Computed values

trigonal Ga$_3$Sb$_2$ (P-3m1) by r2SCAN -> density 5.932 g/cm³, mean distance to the nearest neighbour 2.847 Å, lattice constant a 4.503 Å, lattice constant c 7.218 Å, mean distance from the Ga site to its first shell of neighbours 2.929 Å
InGaAl6N8 (P3m1, trigonal) by r2SCAN+SOC -> mean electron mass 0.43 m_e
Heusler NbCo2Al (Fm-3m), +3% shear strain between [001] and [110] by r2SCAN+rVV10 -> density of states within about 0.2 eV of the Fermi level 0.212 states/eV per atom, mean Fermi velocity 4.515 10⁵ m/s, spin polarisation near the Fermi level 99.96 %, largest spin moment on one atom 1.184 μB, energy relative to the unstrained cell 5.015 meV/atom, shear stress 4.129 GPa; vs experiment: unstrained NbCo2Al (Fm-3m): ordered moment = 0.67 μB (for Co)
tetragonal MgGeP$_2$ (I-42d) by PBEsol -> energy of formation -0.30 eV/atom
orthorhombic AlIn$_3$Sb$_2$Bi$_2$ (Fmm2) by PET-OMat-S (machine-learned potential) -> bulk modulus 35 GPa
triclinic CaIn$_2$PbI$_3$Br$_3$ (P1) by r2SCAN+SOC -> energy of formation -1.21 eV/atom
cubic MgGaBi (F-43m) by mBJ -> hole mass (harmonic mean over directions) 0.096 m_e
tetragonal TiGeO$_4$ (I-4m2), -3% biaxial (001) strain at constant perpendicular cell length by SCAN+rVV10 -> energy relative to the unstrained cell 37.83 meV/atom, mean in-plane stress, positive in tension -18.11 GPa